DFT results

## alpha-AgSbS2 [C2/c, no. 15]
DFT-r2SCAN results
calculated minimum vertical gap between the valence and conduction bands: 1.76 eV
expt.: band gap = 1.7 eV (miargyrite)

## monoclinic Al2SiO2N2 [P21/m, no. 11]
DFT-r2SCAN results
calculated minimum vertical gap between the valence and conduction bands: 4.24 eV
expt.: Al2SiO2N2 (beta-sialon, P63/m): band gap = 5.0 eV (ceramic)

## PdAl2S4 [I4/m]
DFT-HSE06 results
calculated minimum vertical gap between the valence and conduction bands: 2.95 eV

## orthorhombic TlCr2F7 (thallium chromium fluoride) [Imma, no. 74]
r2SCAN+U results
calculated minimum vertical gap between the valence and conduction bands: 2.03 eV

## cubic InI (indium iodide) [Pm-3m, no. 221]
HSEsol results
calculated minimum vertical gap between the valence and conduction bands: 1.41 eV
calculated E_g (with SOC): 0.66 eV
crystallographic density D_x: 5.72 g/cm^3
energy relative to competing phases: 59 meV/atom
expt.: InI (orthorhombic, Cmcm): density = 5.31 g/cm³ (298 K)

## tetragonal LiFe2F6 (lithium iron fluoride) [P42/mnm, no. 136]
DFT-HSE06 results
calculated minimum vertical gap between the valence and conduction bands: 0.94 eV

## low-temperature Li3AsO4
DFT-HSE06 results
calculated minimum vertical gap between the valence and conduction bands: 6.67 eV
crystallographic density D_x: 3.18 g/cm^3
energy relative to competing phases: -143 meV/atom
expt.: density = 3.07 g/cm³ (orthorhombic, 288 K)

## Li4NbS2Cl3 [R-3m]
DFT-HSE06 results
calculated minimum vertical gap between the valence and conduction bands: 1.63 eV

## monoclinic AlSeCl [P21/c, no. 14]
DFT-HSE06 results
calculated minimum vertical gap between the valence and conduction bands: 4.99 eV

## tetragonal MoCdTeO6 [P-421m, no. 113]
DFT-HSE06 results
calculated minimum vertical gap between the valence and conduction bands: 4.46 eV
expt.: band gap = 3.59 eV (tetragonal)

## tetragonal Pb2AgBS4 [I-42m, no. 121]
DFT-HSE06 results
calculated minimum vertical gap between the valence and conduction bands: 0.46 eV

## orthorhombic ZnPt3O6 (zinc platinum oxide) [Cmmm, no. 65]
DFT-HSE06 results
calculated minimum vertical gap between the valence and conduction bands: 1.29 eV